Calculated properties

* Rb3CoH6 (space group Fm-3m), +1.2% biaxial strain in the (111) plane: DFT-HSE06 photon energy at which the absorption coefficient reaches 10 μm⁻¹ 5.230 eV, spectral reflectance at 589 nm 8.201 %, optical constant n at 589 nm 1.803, extinction coefficient at 589 nm 0.000, optical constant n at 193 nm 1.929, extinction coefficient at 193 nm 1.171
* Ga4P3N (space group Pm-3m, No. 221): BEEF-vdW (remark: doubtful) D(E) averaged from about 0.2 eV below to about 0.2 eV above E_F 0.479 states/eV per atom
* FePt6Ni (space group P4/mmm, No. 123), +4.5% biaxial strain in the (001) plane, other dimensions held: DFT-PBEsol net spin moment 0.20 μ_B/atom
* TiAl2 (space group I41/amd), +1% biaxial strain in the (001) plane: DFT-PBEsol V/N 15.8 A^3/atom [experiment: unstrained TiAl2 (Cmmm): volume = 16.09 Å³/atom (diffraction)]
* Al2Zr2Se3S3 (space group Pm): MACE-MPA-0 (machine-learned potential) ΔE_f -1.07 eV per atom
* ZrNi2Si2 (space group I4/mmm, No. 139), +2% biaxial strain in the (001) plane: DFT-r2SCAN D(E) averaged from about 0.2 eV below to about 0.2 eV above E_F 0.503 states/eV per atom, E_strain 7.920 meV per atom, average in-plane normal stress (+ tensile, − compressive) 4.500 GPa
* ordered In0.5Al0.5P (space group P-4m2, No. 115), +2% uniaxial strain along [001]: DFT-PBEsol V/N 22.9 A^3/atom
* Mg3P2O8 (space group Cmce, No. 64), +2% biaxial strain in the (001) plane, other dimensions held: DFT-PBEsol effective mass of electrons 0.42 m₀
* Co4ZnSi3 (space group R3, No. 146): DFT-r2SCAN net spin moment 0.27 μ_B/atom
* CdBH5 (space group C2/c, No. 15), -1.5% biaxial strain in the (001) plane, other dimensions held: DD-PBE0 computed smallest direct gap 4.332 eV
* Cs2UBr6 (cesium hexabromouranate(IV)) (space group Fm-3m, No. 225): DFT-PBEsol (remark: doubtful) D(E) averaged from about 0.2 eV below to about 0.2 eV above E_F 1.123 states/eV per atom, spin polarization P close to the Fermi level 100 %
* Zr3Ti2Si3 (space group Cmcm): DFT-r2SCAN D(E) averaged from about 0.4 eV below to about 0.4 eV above E_F 0.784 states/eV per atom
* CsIO3 (space group R3m), -2.4% biaxial strain in the (0001) plane, other dimensions held: DFT-PBEsol lowest optical phonon frequency at Γ (imaginary shown as negative) 87.67 cm^-1
* MgHgZn2S4 (space group I-42m, No. 121): DSH computed band gap 3.10 eV
* CaFeAgSi2 (space group I-4m2, No. 119): DFT-PBEsol (remark: not the ground state) V/N 16.9 A^3/atom
* CoPt (space group R-3m), at 9 GPa: DFT-PBEsol V/N 12.6 A^3/atom [experiment: CoPt (P4/mmm) at ambient pressure: volume = 13.34 Å³/atom (diffraction)]
* CrPt7 (space group I4/mmm, No. 139), +1.5% uniaxial strain along [001]: N12 computed band gap 0.00 eV
* UFe4B (space group P6/mmm, No. 191): TM (remark: doubtful) net spin moment 0.54 μ_B/atom
* CaMnSb2 (space group P4/nmm, No. 129), -1.5% biaxial strain in the (001) plane: DFT-PBEsol maximum local spin moment 3.409 μB, E_strain 4.092 meV per atom, average in-plane normal stress (+ tensile, − compressive) -1.847 GPa
* wurtzite BP (space group P63mc), +2.25% shear strain between [1-100] and [11-20]: GFN1-xTB (tight binding) hole effective mass (harmonic mean over directions) 0.302 m₀, E_strain 2.684 meV per atom, τ 3.193 GPa
* LaCdIn (space group P6_3mc, No. 186): PET-MAD-S 1.6 (machine-learned potential) polycrystalline shear modulus in the Voigt-Reuss-Hill approximation 33.27 GPa, VRH-averaged elastic modulus E 84.17 GPa, elastic constant C11 121.1 GPa, elastic constant C12 51.00 GPa, elastic constant C13 39.78 GPa, elastic constant C33 65.35 GPa
* Al2B2N3P (space group R3m, No. 160): rev-vdW-DF2 V/N 10.0 A^3/atom
* CdSbSe2I (space group C2/m, No. 12): DFT-PBEsol (remark: doubtful) hole effective mass (harmonic mean over directions) 0.842 m₀
* CdNi2 (space group Pnma, No. 62): DFT-r2SCAN net spin moment 0.14 μ_B/atom
* In8As7Sb (space group P-4m2), +3.6% biaxial strain in the (001) plane: GAM average in-plane normal stress (+ tensile, − compressive) 1.974 GPa
* Pt9LiAg2 (space group P-3m1, No. 164), +1.6% biaxial strain in the (0001) plane: DFT-r2SCAN relative change in the (0001) interplanar spacing -1.508 %
* Ag3CuTl4Te8 (space group P-4, No. 81): DFT-r2SCAN V/N 34.3 A^3/atom
* GeH3Br (space group Cmc2_1, No. 36): MACE-MPA-0+D3(BJ) (machine-learned potential) (remark: doubtful: it relaxed to a cell whose proportions differ from the given one's by over 8%; without LO-TO splitting) ω_max(Γ) 2070 cm^-1
* Ge9Si (space group I-4): DFT-HSE06 computed smallest direct gap 1.112 eV
* Ba2PbBr3I3 (space group P-62m, No. 189): PET-OMAD-S (machine-learned potential) V/N 34.0 A^3/atom
* YNi2B2C (space group I4/mmm): SevenNet-l3i5 (machine-learned potential) V/N 10.9 A^3/atom
* YbPt5 (space group Cm, No. 8), +1% biaxial strain in the (001) plane: DFT-PBEsol (remark: doubtful) E_strain 3.527 meV per atom